Crystal	Symmetry	Case	Theory	Remark	Result	experiment
Ta2TiC3	P-3m1	-	WC	-	average DOS within approximately ±0.2 eV of the Fermi level 0.311 states/eV per atom	-
NiAs-type CrTe	-	-	GGA-PBE	-	average DOS within approximately ±0.2 eV of the Fermi level 0.667 states/eV per atom; mean Fermi speed 3.714 10⁵ m/s; DOS spin polarization near EF 36.88 %; maximum site-projected spin moment 3.485 μ_B	ordered moment = 2.45 μB (NiAs type, for Cr)
corundum-type In₂S₃	-	-	GGA-PBE	-	K0 71 GPa	In2S3 (I41/amd): bulk modulus = 57 GPa (powder, 300 K, synchrotron X-ray diffraction in a diamond anvil cell)
InGa₂Al₃As₃P₃	P1, triclinic	-	GGA-PBEsol	-	crystallographic density Dx 4.044 g cm⁻³; average nearest-neighbour interatomic distance 2.406 Å; unit-cell parameter a 7.963 Å; unit cell dimension b 7.964 Å; c lattice constant 10.54 Å; average distance between As and its 4 nearest neighbours 2.469 Å	-
TaNbS₂F₄	P4/mmm, tetragonal	neutral Nb_Ta, pure-element reservoirs, 32-atom supercell	LDA	doubtful: it includes the strain energy of another functional's geometry	formation energy E_f -0.16 eV	-
Si₂P₂S	Cmc2₁, orthorhombic	(010) surface, slab thickness = 9.4 Å	GGA-PBEsol	-	average nearest-neighbour interatomic distance 2.170 Å; slab thickness d between the centres of the outermost atoms 7.501 Å; minimum interatomic distance 2.110 Å	-
Sn₃SiGe₄	P3m1, trigonal	neutral V_Ge (site 2 of 4), pure-element reservoirs, 32-atom supercell	r2SCAN+rVV10	doubtful: it includes the strain energy of another functional's geometry	formation energy E_f 2.07 eV	-
Sb₂SSeI₂	Pmn2₁, orthorhombic	neutral Sᵢ, 24 atoms/cell	r2SCAN+D4	-	theoretical largest energy gap near the Fermi level 1.238 eV; theoretical HOMO-LUMO energy gap ΔEHL 1.238 eV	-
hafnium sulfide HfS₂	P6₃mc, hexagonal	2D form, 2-layer	PBE+D3(BJ)	-	cleavage energy Ecl 0.38 J/m^2	-
hafnium niobium carbide Hf₃NbC₄	R3̄m, rhombohedral	-	PET-OMat-S (machine-learned potential)	-	K0 243 GPa	-
gallium aluminum phosphide GaAl₄P₅	I4̄, tetragonal	(100) surface, slab thickness = 13.1 Å	r²SCAN	-	theoretical VBM–CBM gap 1.12 eV	-
quartz-type GeO₂	-	(0001) surface, slab thickness = 9.5 Å	GGA-PBE	-	ionization potential 8.29 eV	-
TiPtSiGe	Pmc2₁, orthorhombic	-	PET-OMAD-S (machine-learned potential)	doubtful: it relaxed to a cell whose proportions differ from the given one's by over 8%	ΔHf -0.57 eV per atom	-
intermetallic PtBi₂	I4/mmm, tetragonal	-	MACE-MPA-0 (machine-learned potential)	-	ΔHf -0.14 eV per atom	-
zirconium titanium silicide ZrTiSi₂	Pmn2₁, orthorhombic	Ge_Si (next to 2 Si, 4 Ti and 3 Zr), 1 in every 16 substituted	GGA-PBEsol	-	unit-cell parameter a 3.705 Å; unit cell dimension b 6.706 Å; c lattice constant 5.144 Å; mean dopant–neighbour distance over the 9 closest atoms 2.662 Å; volume change per atom 0.414 %	-
In₃GaSe₃S₃	P1, triclinic	-	LDA	-	ΔHf -0.57 eV per atom	-
tantalum boride Ta₃B₄	Immm, orthorhombic	-	GGA-PBE	-	average DOS within approximately ±0.2 eV of the Fermi level 0.261 states/eV per atom	-
tin germanide SnGe	F4̄3m, cubic	-	GFN1-xTB (tight binding)	-	ΔH_mix from the Fd3̄m end members Ge and Sn -189.8 meV per atom	-
silver indium telluride AgInTe₂	R3̄m, rhombohedral	Hg_In, 1 in every 7 substituted	GGA-PBEsol	-	average DOS within approximately ±0.4 eV of the Fermi level 0.484 states/eV per atom	-
TiGeSi	-	(010) slab, ca. 8 Å thick, in the ordered crystal's own setting, outermost Ge sites occupied by C	LDA	-	vacuum work function 4.28 eV	-
MnCo2	P-3m1	(0001) surface, 5.9 Å film	r²SCAN	doubtful: it includes the strain energy of another functional's geometry	γ_surf 2.37 J/m^2	-
Ca₂SbCl	P3m1, trigonal	(112̄0) surface, slab thickness = 4.6 Å	GGA-PBEsol	-	electron affinity χ 2.78 eV	-
cadmium mercury zinc telluride CdHgZnTe₃	Imm2, orthorhombic	(100) surface, slab thickness = 6.7 Å	GGA-PBEsol	-	ionization potential 5.04 eV	-
β-Sn3N4	P63/m	(0001) surface, 6.9 Å film	r2SCAN+D3(BJ)+SOC	doubtful: it includes the strain energy of another functional's geometry	γ_surf 1.68 J/m^2	-